DFT results

Sn2Mg (space group No. 189), point defect Au_Mg, 1 in 12 by PBEsol (remark: doubtful) → substitutional energy -0.29 eV
tetragonal Fe2B (space group I4/mcm), Au substituting for Fe, 1 in 16 by PBEsol → substitutional energy 2.38 eV
Lu4SrBa2O9 (space group No. 155) by r2SCAN → hole effective mass mh* harmonically averaged over directions 1.044 m0, mixing energy relative to Ba3Lu4O9 and Sr3Lu4O9 in the R32 structure 14.18 meV per atom
Ag2NaPS4 (space group No. 121), point defect As_P, 1 in 4 by r2SCAN → substitutional energy 0.98 eV
ordered In0.6Al0.4As0.8Sb0.2 (space group No. 44), (010) facet, 8.5 Å film by r2SCAN → specific surface energy 0.62 J/m2
ordered ZnSn0.5Si0.5As2 (space group No. 121) by HSE06 → calculated bandgap energy 0.74 eV
Be2CaP2 (space group No. 164), (11-20) facet, 9.3 Å film by HSE06 → calculated minimum direct band gap 2.296 eV
Cu7Rh3 (space group No. 12) by HISS → electronic density of states near the Fermi level (within about 0.2 eV) 0.394 states/eV per atom
Ga6P3As2Sb (space group No. 8), point defect Vac_As⁰ (site 1 of 2), 36-atom cell, from the pure elements by PET-OMat-S (machine-learned potential) → formation energy E_f 2.54 eV
BaBi4O6Cl2 (space group I4/mmm), neutral O vacancy (next to 4 Bi), 26-atom cell by rVV10 → electronic density of states near the Fermi level (within about 0.4 eV) 0.237 states/eV per atom
AlSe (space group No. 186), 2D sheet, 4 layers by HSE06@PBE → calculated bandgap energy 2.01 eV
Ta5Co (space group Cmmm), (010) surface, 19.9 Å film by HSE06 (remark: doubtful: it includes the strain energy of another functional's geometry) → specific surface energy 2.75 J/m2
Sn2As2Te5 (space group No. 164), point defect Bi_Te (next to 3 As), 1 in 20 by r²SCAN+rVV10 → unit cell dimension a 4.221 Å, c 17.19 Å, mean dopant-site bond length (CN = 3) 2.894 Å, change in average atomic volume -0.728 %
ZrTe2 (space group No. 12) by LDA → elastic Debye temperature θD 251.1 K
RhPt (space group R-3m) by rMS-RPBEl → electronic density of states near the Fermi level (within about 0.2 eV) 1.565 states/eV per atom, Fermi-surface average of vF 3.970 10⁵ m/s
ordered Ba0.75Sr0.25 (space group No. 63), (001) facet, 3.4 Å film by PET-OMAD-S (machine-learned potential) → specific surface energy 0.33 J/m2
ordered Cs0.5Rb0.5LiSe (space group No. 99) by BLYP+D3 → calculated largest gap near EF 2.431 eV, calculated HOMO-LUMO gap 2.431 eV
Al4Nb2Y (space group No. 139), point defect Ta_Nb, 1 in 8 by PBEsol → substitutional energy 0.16 eV
Sc2VC2 (space group C2/c) by r2SCAN → formation energy -0.71 eV/atom
Sc2SbS (space group No. 166) by HSE06 (remark: doubtful: it includes the strain energy of another functional's geometry) → formation energy -1.53 eV/atom
V2CSi (space group No. 194) by r2SCAN → unit cell dimension a 2.948 Å, c 11.88 Å
AlGa2Pd4Ca (space group No. 166), (10-10) facet, 5.0 Å film by r²SCAN+D3(BJ) → WF 3.93 eV
Mg8Zn2S8TeSe (space group Cm) by PBEsol → formation energy -1.22 eV/atom
Ga4NAs2Sb (space group No. 121) by r2SCAN → volume 20.4 Å^3/atom
CdSnAsP (space group I212121) by r2SCAN → D_calc 5.210 g/cm3, avg. NN distance rNN 2.572 Å, unit cell dimension a 5.930 Å, b-axis lattice constant 5.936 Å, c 12.21 Å, average distance from As to its 4 nearest neighbors 2.639 Å
FeB (space group Cmcm) by PBEsol → electronic density of states near the Fermi level (within about 0.4 eV) 0.784 states/eV per atom, spin polarization P close to the Fermi level -51.45 %, largest single-site spin moment (m_max) 1.175 μB [measured: FeB (Pnma): ordered moment 1.1 μB (for Fe, 4 K, magnetisation)]
MgV4O10 (space group Amm2), Cr substituting for V (8-fold site), 25% Cr by r2SCAN → unit cell dimension a 11.09 Å, b-axis lattice constant 3.598 Å, c 10.07 Å, average distance from the dopant site to its nearest neighbor 1.545 Å, change in average atomic volume -0.505 %
Cu4Pd5 (space group No. 139) by PET-OMat-S (machine-learned potential) → single-crystal elastic constant C44 79.97 GPa, Poisson's ratio (Voigt–Reuss–Hill average) 0.358, polycrystalline longitudinal elastic wave velocity vl 4.594 km/s, speed of sound (shear waves, polycrystal) 2.158 km/s, elastic Debye temperature θD 300.9 K
ordered Cd0.5Hg0.5Te (space group No. 62), (001) facet, 18.0 Å film by LDA → CBM depth below vacuum 4.37 eV
In4Ga3N7 (space group R3m), neutral Cu interstitial, 42-atom cell, from the pure elements by HSE06 (remark: doubtful: it includes the strain energy of another functional's geometry) → formation energy E_f 3.39 eV
Ti2AlO (space group P63/mmc), neutral O vacancy, 32-atom cell by PBEsol+DMFT → max. long-lived d moment (PM state) 0.185 μB, largest instantaneous d-shell magnetic moment 1.625 μB
YZrAs (space group P4/nmm), (100) surface, 8.1 Å film by r2SCAN → electronic density of states near the Fermi level (within about 0.2 eV) 1.100 states/eV per atom